First-principles data

* InBAsP (R3m): PET-MAD-S 1.6 (machine-learned potential) (remark: without LO-TO splitting) maximum zone-center phonon frequency (no LO-TO splitting) 647 1/cm
* CsCl-type KBr: DFT (PBEsol) (remark: without LO-TO splitting) maximum zone-center phonon frequency (no LO-TO splitting) 90 1/cm [experimental value: KBr (Fm-3m): highest zone-centre phonon = 115 cm⁻¹ (film, far-infrared transmission)]
* MnCoAlSi (F-43m), +1.5% uniaxial strain along [111]: PET-OMat-S (machine-learned potential) (remark: without LO-TO splitting) maximum zone-center phonon frequency (no LO-TO splitting) 363 1/cm
* Na3LiAl4O8 (C2): MACE-MPA-0 (machine-learned potential) (remark: without LO-TO splitting) maximum zone-center phonon frequency (no LO-TO splitting) 848 1/cm